Computed values

Q: What does DFT-LDA give for tetragonal GeO4W (P4/mmm)?
A: The electronic density of states near the Fermi level (within about 0.2 eV) is 0.532 states/eV per atom.

Task: estimate the DFT (PBEsol) result for zinc blende indium antimonide (F-43m) ((110) biaxial strain, ε = +1.6%).
Answer: volume 35 A^3/atom
As measured, unstrained InSb (F-43m) has a volume of 33.85 Å³/atom (diffraction).

Q: What does DFT-LDA give for monoclinic BaSnO3 (barium stannate) (P21/m)?
A: The conduction-band effective mass is 0.44 m_e.
When BaSnO3 (phase not stated) is measured, the electron mass is 0.19 m_e (film, La-doped, extrapolated to conduction band minimum, IR spectroscopy and ellipsometry).

Task: estimate the DFT (PBEsol) result for monoclinic Cd5MgSe3Te3 (Pm).
Answer: volume 31 A^3/atom

Q: What does rVV10 give for tetragonal BiTeU (P4/nmm) ((001) biaxial strain, ε = +2%)?
A: The electronic density of states near the Fermi level (within about 0.2 eV) is 1.446 states/eV per atom, the spin polarisation in the vicinity of the Fermi level is 85.43 %, the largest atomic spin magnetic moment is 2.605 Bohr magnetons, the energy relative to the unstrained structure is 10.43 meV atom⁻¹ and the average in-plane normal stress (+ tensile, − compressive) is 2.509 GPa.

Q: What does M06-SX give for trigonal BeS (beryllium sulfide) (P-3m1)?
A: The calculated energy gap is 4.9 eV.
When BeS (F-43m) is measured, the band gap is 5.5 eV.

Q: What does PET-OMat-S (machine-learned potential) give for MoCrIr6 (P4/mmm) (-1.5% uniaxial strain along [100])?
A: The volume is 14 A^3/atom.

Task: estimate the r2SCAN+rVV10 result for trigonal Na3CrF6 (sodium hexafluorochromate(III)) (P-31c).
Answer: largest atomic spin magnetic moment 2.394 Bohr magnetons

Q: What does HSE12 give for hexagonal CuKSe (P63/mmc)?
A: The absorption edge at α = 10 μm⁻¹ is 2.593 eV, the reflectance R at λ = 589 nm is 18.57 %, the RI at 589 nm is 2.461, the optical constant k at λ = 589 nm is 0.331, the RI at 193 nm is 1.773 and the optical constant k at λ = 193 nm is 1.004.

Task: estimate the BLYP result for monoclinic ordered SnS0.75Te0.25 (C2/m) (remark: doubtful: it includes the strain energy of another functional's geometry).
Answer: ΔHf -0.3 eV atom⁻¹

Q: What does PET-OMat-S (machine-learned potential) give for Co3Ga2Ge2 (R-3m)?
A: The G_VRH is 68.16 GPa, the Hill-averaged Young's modulus is 177.9 GPa, the elastic stiffness c11 is 251.4 GPa, the elastic stiffness c12 is 120.0 GPa, the elastic stiffness c13 is 96.70 GPa and the elastic stiffness c33 is 238.9 GPa.

Task: estimate the HSE06 hybrid DFT result for trigonal HgS5SeZn5 (P3m1) (uniaxial strain ε = -2.4% along [0001]).
Answer: a 3.942 Å, c 18.91 Å, mass density 5.005 g/cm^3, average distance from each atom to its closest neighbor 2.360 Å, minimum first-shell distance around Se 2.429 Å and distance from selenium to the furthest atom in its first coordination sphere 2.445 Å